DFT results

## CrNbS4 (P-6m2), -2.4% biaxial strain in the (0001) plane
rVV10 results
remark: doubtful
cell volume per atom: 18 Å3/atom

## Ba2ScTaO6 (Pmm2)
B3LYP results
calculated smallest valence-to-conduction band gap at the same k-point: 3.151 eV
measured: Ba2ScTaO6 (Fm-3m): band gap = 4.66 eV (powder, diffuse reflectance)

## Ta2V2Rh3Pd9 (No. 187)
PBE results
maximum local spin moment: 0.870 Bohr magnetons

## VNbAs2Cl2 (No. 10), +1% (010) biaxial strain
PBEsol results
maximum local spin moment: 1.419 Bohr magnetons
E_strain: 1.229 meV per atom
average in-plane stress (tensile positive): 1.045 GPa

## Y7GaN8 (No. 187)
PET-OMAD-S (machine-learned potential) results
remark: without LO-TO splitting
highest phonon wavenumber at q = 0 (without LO–TO splitting): 718 cm^-1

## LiBaGaF6 (No. 163), +1% [0001] uniaxial strain, lateral dimensions fixed
SevenNet-0+D3(BJ) (machine-learned potential) results
E_strain: 0.371 meV per atom
uniaxial normal stress (compression negative): 0.790 GPa

## copper gallium diselenide (No. 123), +3% strain applied along the [001] axis
PBEsol results
remark: doubtful
uniaxial normal stress (compression negative): 3.745 GPa

## Sr2NiWO6 (I4/m)
PBEsol+U results
remark: not the ground state
maximum local spin moment: 1.753 Bohr magnetons
measured: ordered moment = 1.9 μB (for Ni, give or take 0.2, at 1.5 K, by neutron diffraction, on a powder)

## Si2CSn (No. 25)
PET-OMAD-S (machine-learned potential) results
Debye temperature ΘD from the average sound velocity: 328.0 K

## rhombohedral cesium germanium triiodide
r2SCAN results
remark: doubtful
mean electronic dielectric constant ε∞: 5.275
mean long-wavelength refractive index: 2.297

## YScGa2O6 (No. 146), lattice fixed to that of YScAl2O6
mBJ results
hole effective mass (harmonic mean over directions): 3.275 m_0

## Pt2Cu3Al5 (No. 123)
PET-OMat-S (machine-learned potential) results
E_f: -0.5 eV per atom